DFT results

| Crystal | Space group | Case | Theory | Remark | Incompressibility [GPa] | measured |
|---|---|---|---|---|---|---|
| Sc5Co4Pb | P4/mmm | - | PBEsol | - | 95 | - |
| Zr<sub>4</sub>WC<sub>4</sub> | I4/m, No. 87 | - | r2SCAN | - | 211 | - |
| V<sub>2</sub>MnRu<sub>3</sub> | P4/mmm, No. 123 | - | PET-OMat-S (machine-learned potential) | not the ground state | 196 | - |
| TaMo2Si2C5 | P3m1 | - | PET-OMAD-S (machine-learned potential) | - | 221 | - |
| EuHg | Pm-3m, No. 221 | - | PET-OMat-S (machine-learned potential) | - | 35 | - |
| Fe<sub>6</sub>GaTl | P4/mmm, No. 123 | - | PBEsol | - | 180 | - |
| Ba<sub>5</sub>Sb<sub>2</sub>OSe | P4/mmm, No. 123 | - | PBEsol | - | 38 | - |
| Cu<sub>5</sub>SnPb | P4/mmm, No. 123 | - | PET-OMat-S (machine-learned potential) | - | 80 | - |
| Hg<sub>3</sub>Mn<sub>4</sub>S<sub>3</sub>Te<sub>4</sub> | R3m, No. 160 | - | PET-OMat-S (machine-learned potential) | - | 39 | - |
| Li<sub>4</sub>PbP<sub>2</sub> | R-3m, No. 166 | - | MACE-MPA-0 (machine-learned potential) | - | 22 | - |
| MgScAlHfO<sub>6</sub> | R3, No. 146 | with the lattice vectors of MgAlGaHfO<sub>6</sub> | PBEsol | - | 230 | - |
| CoNi<sub>3</sub>Cu<sub>4</sub> | R3m, No. 160 | - | MACE-MPA-0 (machine-learned potential) | - | 165 | - |
| LiHfPd<sub>2</sub> | Fm-3m, No. 225 | with the lattice vectors of MgHfPd<sub>2</sub> | BLYP | - | 86 | - |
| NbZr<sub>2</sub>Te<sub>3</sub>SSe<sub>2</sub> | Cm, No. 8 | - | rVV10 | - | 33 | - |
| TiS2 | Pa-3 | - | vdW-DF2 | - | 92 | TiS2 (P-3m1): bulk modulus = 45.9 GPa (by x-ray diffraction under pressure) |
| MgFe<sub>2</sub>B<sub>2</sub> | I4/mmm, No. 139 | - | PBEsol | not the ground state | 205 | - |
| wurtzite AlSb | - | - | r2SCAN | - | 56 | AlSb (F-43m): bulk modulus = 58.2 GPa |
| Rh<sub>7</sub>Au<sub>2</sub> | P-31m, No. 162 | - | SevenNet-l3i5 (machine-learned potential) | - | 217 | - |
| Mo<sub>4</sub>AgGeC<sub>2</sub> | P-6m2, No. 187 | - | r2SCAN | - | 201 | - |
| Ti<sub>4</sub>CoCu<sub>3</sub> | I4mm, No. 107 | - | EAM (force field) | - | 112 | - |
| MgHg<sub>2</sub>ZnTe<sub>4</sub> | P-4m2, No. 115 | with the lattice vectors of CdHg<sub>2</sub>ZnTe<sub>4</sub> | PBEsol | - | 41 | - |
| Sr<sub>4</sub>Al<sub>5</sub>Sn | Amm2, No. 38 | with the lattice vectors of Sr<sub>4</sub>Al<sub>5</sub>Ga | SevenNet-0 (machine-learned potential) | - | 35 | - |
| LiScPb<sub>2</sub>O<sub>6</sub> | R3, No. 146 | - | SevenNet-0+D3(BJ) (machine-learned potential) | - | 93 | - |
| HfVSb | I4/mmm, No. 139 | - | PET-MAD-S 1.6 (machine-learned potential) | - | 115 | - |
| InSbTe<sub>2</sub> | Imma, No. 74 | - | PET-OMAD-S (machine-learned potential) | - | 45 | - |
| Mn<sub>16</sub>SnGe | C2/m, No. 12 | - | PET-OMat-S (machine-learned potential) | - | 153 | - |
| Zr<sub>6</sub>RuSi<sub>2</sub> | P-62m, No. 189 | with the lattice vectors of Zr<sub>6</sub>RuGa<sub>2</sub> | SevenNet-l3i5 (machine-learned potential) | - | 100 | - |
| SrV<sub>2</sub>O<sub>4</sub> | Cmcm, No. 63 | with the lattice vectors of CaV<sub>2</sub>O<sub>4</sub> | r2SCAN | - | 264 | - |
| SrCaW<sub>2</sub>O<sub>8</sub> | I-4, No. 82 | - | PET-MAD-S 1.6 (machine-learned potential) | - | 83 | - |
| CoPt<sub>3</sub> | Pm-3m, No. 221 | - | HSE06 | - | 222 | - |
| In<sub>2</sub>GaN<sub>3</sub> | P-4m2, No. 115 | - | PET-OMAD-S+D3(BJ) (machine-learned potential) | - | 152 | - |
| LiAl2B6 | P6/mmm | - | HSE06 | - | 184 | - |